{"compound": "hexagonal ZrC", "space_group": "P63/mmc", "system": "initially NiAs-type", "method": "PBE", "mean atomic volume [Å³/atom]": 13.8, "experimental value": "ZrC (Fm-3m): volume 12.98 Å³/atom (298 K, diffraction)"}
{"compound": "trigonal ordered MoSe0.25Te1.75", "space_group": "P3m1", "method": "LDA", "mean atomic volume [Å³/atom]": 23.8}
{"compound": "HfWO5", "space_group": "Pmn21", "method": "TPSS", "mean atomic volume [Å³/atom]": 14.5}
{"compound": "wurtzite-derived MgGeN2", "method": "PBE+D3(BJ)", "mean atomic volume [Å³/atom]": 12.0}